Computed values

OFR2 predicts that V2WRu3Si3 (Amm2) has a computed bandgap energy of 0.00 eV. DFT (PBEsol) gives Zr3TiC2Pb2 (No. 156) a C33 of 220.2 GPa, a C44 of 77.60 GPa, a Poisson's ratio from the Hill-averaged bulk and shear moduli of 0.246, a longitudinal sound velocity v_l (polycrystalline) of 5.036 km/s, a polycrystalline transverse sound velocity of 2.923 km/s and an elastic-constant Debye temperature T_D of 372.4 K. HSE06 hybrid DFT gives the Y-Hg-Al compound YHg2Al2 (No. 139) a formation energy of -0.36 eV per atom. r2SCAN meta-GGA predicts that the strontium scandium zirconium oxide SrSc2ZrO6 (No. 123) has a computed lowest direct bandgap of 1.749 eV. DFT (PBEsol) predicts that the Pd-Au-Ag-Pb compound Pd3Au2AgPb2 (No. 38) (on the lattice of Ni3Au2AgPb2) has a computed bandgap energy of 0.00 eV. In the lab, CuAlS2 (I-42d) shows a hole mass of 1.1 m_e (single crystal, heavy holes, topmost valence band V1, from exciton translation mass 1.0-1.3, exciton reflectivity analysis). PBEsol+D3 gives the copper aluminum sulfide CuAlS2 (No. 84) a directionally averaged hole effective mass (harmonic mean) of 1.090 m₀. PET-OMAD-S (machine-learned potential) predicts that the sodium silver bismuth sulfide Na2AgBiS4 (No. 112) (P-4 order with 67% unlike pairs) has an elastic-constant Debye temperature T_D of 153.9 K. BEEF-vdW gives the Rh-Cu-Al compound RhCu2Al4 (No. 65) a formation energy of -0.46 eV per atom. DFT (PBEsol) gives perovskite KMgF3 (No. 221) a formation energy of -3.32 eV per atom. DFT-LDA predicts that the rubidium indium gallium iodide RbIn2GaI4 (No. 10) has a computed lowest direct bandgap of 1.268 eV. As measured, MoO3 (orthorhombic alpha-MoO3, Pnma) has a smallest direct gap of 3.2 eV (nanostructure, diffuse reflectance spectroscopy). evGW@r²SCAN predicts that MoO3 (Cmcm) has a computed lowest direct bandgap of 1.894 eV. HSE06+D3 gives ScBr2I (No. 12) (-1.2% biaxial strain in the (001) plane) a cell parameter a of 6.685 Å, a unit cell dimension b of 12.12 Å, a cell parameter along the c axis of 6.984 Å, a density of 4.032 g/cm^3, an avg. NN distance r_NN of 2.700 Å and a d_min(I–first shell) of 2.870 Å. HSE06 hybrid DFT predicts that SrGeCl6 (No. 225) has a volume of 34.8 Å^3/atom. DFT (PBEsol) predicts that the magnesium cadmium mercury sulfide MgCdHg2S4 (No. 25) has a polycrystalline transverse sound velocity of 1.716 km/s and an elastic-constant Debye temperature T_D of 198.3 K. r2SCAN meta-GGA gives the W-Ru compound WRu6 (No. 71) a volume of 14.1 Å^3/atom. rev-vdW-DF2 gives Ge2S2SeTe (Cm) (at 1 GPa) a DOS near E_F (about ±0.2 eV) of 0.325 states/eV per atom. HSE06 hybrid DFT predicts that the copper tin telluride Cu2SnTe3 (No. 44) (+0.5% biaxial strain in the (010) plane) has a volume of 29.2 Å^3/atom. MACE-MPA-0 (machine-learned potential) gives the cesium beryllium antimonide CsBe4Sb3 (No. 123) a G_Hill of 16.07 GPa, a Hill-averaged Young's modulus of 42.35 GPa, a C11 of 76.21 GPa, a C12 of 6.89 GPa, a C13 of 30.59 GPa and a C33 of 61.64 GPa. r2SCAN meta-GGA gives ZrTa2Mo2C5 (C2/m) (+2% biaxial strain in the (100) plane) a DOS near E_F (about ±0.2 eV) of 0.220 states/eV per atom, a total energy per atom referenced to zero strain of 16.17 meV atom⁻¹ and a mean in-plane normal stress in the tension-positive convention of 11.04 GPa. HSE06 hybrid DFT gives the Mo-Pd compound MoPd2 (No. 63) a DOS near E_F (about ±0.2 eV) of 0.363 states/eV per atom. MS0 gives the iron germanide FeGe2 (No. 123) (spins alternating (001) planes) a net magnetization of 0.00 μB per atom. DFT-LDA predicts that the Co-Ni-Ga compound Co2NiGa (No. 123) (on the lattice of Pt2NiGa) has a DOS near E_F (about ±0.2 eV) of 1.652 states/eV per atom, a mean Fermi velocity ⟨v_F⟩ of 1.336 10⁵ m/s, a degree of spin polarisation around E_F of -86.15 % and a largest local spin magnetic moment μ_spin of 1.345 Bohr magnetons. HSE06 hybrid DFT gives the sodium cadmium fluoride NaCdF3 (No. 161) (-2% uniaxial strain along [11-20]) an avg. transverse strain ε_T of 0.790 %. TASK gives the hafnium sulfide HfS2 (No. 137) a conduction-band effective mass of 0.51 m₀. OFR2 predicts that HfZrI4Cl2 (No. 5) (+1% biaxial strain in the (001) plane) (remark: doubtful) has a DOS near E_F (about ±0.2 eV) of 0.408 states/eV per atom. HSE06 hybrid DFT predicts that the Eu-Cu-Ga compound EuCu2Ga2 (No. 129) has a formation energy of -0.32 eV per atom. DD-r²SCANH gives AlGaS2Se (Cmc21) (+0.8% biaxial strain in the (010) plane) a computed bandgap energy of 3.56 eV. HSE06 hybrid DFT gives NbPt3 (Pm-3m) a formation energy of -0.62 eV per atom. DFT-LDA predicts that the Mg-Ta-Ru-Pt compound MgTaRuPt (No. 216) has a computed bandgap energy of 0.00 eV. MACE-MPA-0+D3(BJ) (machine-learned potential) gives Mg2In2S3Te2 (P-3m1) a volume of 25.8 Å^3/atom. rVV10 gives C5H5BrIN (No. 11) a volume of 14.4 Å^3/atom. DFT (PBEsol) gives CuZnS2O8 (No. 12) (+2.25% biaxial strain in the (001) plane) a net magnetization of 0.08 μB per atom.